Computed values

With r2SCAN, we obtain for cubic NaMg<sub>2</sub>Pt (Fm-3m, cubic) a magnetic moment per atom of 0.00 μB per atom. Calculations on Th2Co12Ni5 (R-3m) with r2SCAN yield a ρ of 9.82 g cm⁻³, an energy relative to competing phases of 70 meV/atom, a cohesive energy of the solid of 4.91 eV per atom and a N(E<sub>F</sub>) of 0.85 per eV per atom. Calculations on orthorhombic TaVB<sub>2</sub> (Amm2, orthorhombic) with r2SCAN yield a formation energy per atom of -0.87 eV per atom. With r2SCAN, we obtain for cubic Fe<sub>2</sub>Al<sub>3</sub>Si (Fd-3m, cubic) a volume per atom of 12.9 Å³/atom. With r2SCAN+rVV10, we obtain for Mg2TiO3(TeO3) (R-3) a volume per atom of 12.4 Å³/atom. Calculations on orthorhombic TaTe<sub>5</sub> (Cmcm, orthorhombic) with PBE yield a formation energy per atom of -0.17 eV per atom. With r2SCAN, we obtain for rhombohedral LiBeAs (R3m, rhombohedral) a volume per atom of 13.8 Å³/atom. Experimentally, LiBeAs (P4/nmm) has a volume of 14.57 Å³/atom (diffraction). With r2SCAN, we obtain for cubic NaIn<sub>3</sub>F<sub>6</sub> (Fm-3m, cubic) a ρ of 4.95 g cm⁻³, an energy relative to competing phases of 50 meV/atom and a cohesive energy of the solid of 3.79 eV per atom.